Simulation summary

DFT-PBEsol predicts that Co$_{2}$Cu$_{4}$Al$_{9}$ (P$\bar{3}$m1) has a formation enthalpy of -0.34 eV/atom.
DFT (LDA) predicts that HfSeTe (I2$_{1}$2$_{1}$2$_{1}$) (remark: doubtful: it includes the strain energy of another functional's geometry) has a formation enthalpy of -0.60 eV/atom.
DFT-PBEsol predicts that HfZr2Zn3 (P4/mmm) has an electronic density of states near the Fermi level (within about 0.4 eV) of 0.474 states/eV per atom.
DFT (r2SCAN) gives Pt$_{7}$In (Fm$\bar{3}$m) a formation enthalpy of -0.21 eV/atom.
DFT (LDA) predicts that ScAuAg (I4mm) (remark: without LO-TO splitting) has a highest phonon wavenumber at q = 0 (without LO–TO splitting) of 236 cm^-1.
CAM-B3LYP gives Cd$_{5}$Hg$_{3}$S$_{7}$Te (Cm) a computed band gap E$_{g}$ of 3.69 eV.
In experiments on unstrained ZrSiO4 (phase not stated), the refractive index is 1.96 (mean index). HSE06+BSE predicts that reidite (ZrSiO$_{4}$) (I4$_{1}$/a) (-0.75% (110) biaxial strain) has a binding energy of the lowest Q = 0 exciton of 0.787 eV, a lowest bright exciton energy of 5.351 eV and a refractive index at λ = 589 nm from the Bethe–Salpeter equation of 2.111.
DFT (r2SCAN) gives BeCdHgSe$_{3}$ (P3m1) (+0.5% (0001) biaxial strain) a harmonic average of the effective mass of holes over crystal directions of 0.216 mₑ, an energy relative to the unstrained structure of 0.268 meV/atom and a ⟨σ$_{∥}$⟩ (tension positive) of 0.418 GPa.
r2SCAN-L predicts that HfPd$_{4}$Al$_{3}$ (R$\bar{3}$m) has a reflectivity at 589 nm of 56.42 %, an index of refraction n for 589 nm light of 2.402, a k at 589 nm of 3.236, an index of refraction n for 193 nm light of 1.739 and a k at 193 nm of 1.991.
DFT (r2SCAN) predicts that tetragonal TiIr ([110] axis strained uniaxially by +1.6%) has an electronic density of states near the Fermi level (within about 0.2 eV) of 0.887 states/eV per atom, a mean Fermi velocity ⟨v$_{F}$⟩ of 4.437 10⁵ m/s, an energy relative to the unstrained structure of 2.349 meV/atom and a σ$_{uniaxial}$ (tensile > 0) of 3.010 GPa.
HISS predicts that BaCdO$_{2}$ (P4/mmm) has a softest optical mode frequency at q = 0 (negative if unstable) of -207.9 cm^-1.
HISS predicts that infinite-layer nickelate GdNiO$_{2}$ has a computed band gap E$_{g}$ of 0.00 eV.
hybrid DFT (HSE06) gives Nb$_{2}$Sn$_{3}$S$_{2}$Se$_{8}$ (P3m1) (remark: doubtful: it includes the strain energy of another functional's geometry) a formation enthalpy of -0.56 eV/atom.
In experiments on YGa (Cmcm), the volume is 23.79 Å³/atom (diffraction). DFT (r2SCAN) predicts that YGa (Cmcm) has a V/N of 23.9 Å^3/atom.
optB88-vdW predicts that YC (Cmcm) has a formation enthalpy of -0.09 eV/atom.
MACE-MPA-0 (machine-learned potential) predicts that Zr$_{3}$NbTa$_{6}$Si$_{8}$ (P1) has a formation enthalpy of -0.75 eV/atom.
hybrid DFT (HSE06) predicts that Si$_{3}$GeC$_{4}$ (Amm2) (external pressure of 3 GPa) has a computed band gap E$_{g}$ of 2.85 eV.
SevenNet-l3i5 (machine-learned potential) predicts that Na$_{4}$Li$_{4}$HfTiO$_{8}$ (P$\bar{1}$) has a V/N of 11.8 Å^3/atom.
DFT-PBEsol gives Sc$_{3}$Ti$_{3}$FeBiSb (P$\bar{6}$2m) an electronic density of states near the Fermi level (within about 0.4 eV) of 1.099 states/eV per atom, a spin polarisation in the vicinity of the Fermi level of 4.77 %, a largest atomic spin magnetic moment of 0.905 μB and an energy relative to the P$\bar{6}$ ordering of 0.298 meV/atom.
hybrid DFT (HSE06) predicts that Zn$_{3}$SnS$_{4}$ (Pm$\bar{3}$m) has a computed band gap E$_{g}$ of 0.00 eV.
When unstrained C (diamond, Fd-3m) is measured, the refractive index is 2.42 (visible light). r2SCAN+rVV10 predicts that rhombohedral graphite (C) ([0001] axis strained uniaxially by -1%) has a reflectivity at 589 nm of 27.55 %, an index of refraction n for 589 nm light of 2.538, a k at 589 nm of 1.222, an index of refraction n for 193 nm light of 0.835 and a k at 193 nm of 0.641.
DFT (r2SCAN) predicts that MgLa2 (I4/mmm) (at 3 GPa) has a V/N of 30.4 Å^3/atom.
PET-OMAD-S (machine-learned potential) predicts that In$_{2}$Al$_{4}$P$_{3}$Bi$_{3}$ (P3m1) has a formation enthalpy of -0.08 eV/atom.
DFT-PBEsol predicts that MgSn$_{4}$N$_{5}$ (Immm) has a softest optical mode frequency at q = 0 (negative if unstable) of 72.21 cm^-1.
Experiment gives ErTl3 (Pm-3m) a volume of 25.32 Å³/atom (diffraction). DFT (r2SCAN) gives ErTl3 (Pm-3m) a V/N of 26.9 Å^3/atom.
DFT-PBEsol gives GdSb$_{2}$O$_{4}$Cl (P4/mmm) a magnetic moment per atom of 0.88 μB per atom.
DFT (r2SCAN) gives TiIr$_{2}$Ni (I$\bar{4}$m2) (keeping the TiCo$_{2}$Ni lattice) a magnetic moment per atom of 0.03 μB per atom.
PET-OMat-S (machine-learned potential) predicts that YFeIn (C2/m) has a V/N of 21.4 Å^3/atom.
In the lab, Pb4Fe3O8Cl (P4/mmm) shows an ordered moment of 3.94 μB (for Fe, at 10 K, by neutron diffraction, on a powder). mBEEF gives Pb4Fe3O8Cl (P4/mmm) (at 6 GPa) an electronic density of states near the Fermi level (within about 0.4 eV) of 0.186 states/eV per atom, a spin polarisation in the vicinity of the Fermi level of -68.97 % and a largest atomic spin magnetic moment of 4.102 μB.
BEEF-vdW predicts that Nb$_{3}$B$_{2}$ (P4/mbm) (+1.2% (001) biaxial strain) has an electronic density of states near the Fermi level (within about 0.2 eV) of 0.274 states/eV per atom.
hybrid DFT (HSE06) gives Mg$_{6}$CdAl (P4/mmm) a computed band gap E$_{g}$ of 0.00 eV.
Experiment gives Bi0.5Na0.5TiO3 (rhombohedral perovskite, R3c) a band gap of 3.3 eV. DFT (LDA) gives NaBiTi$_{2}$O$_{6}$ (C2/m) a computed band gap E$_{g}$ of 2.70 eV.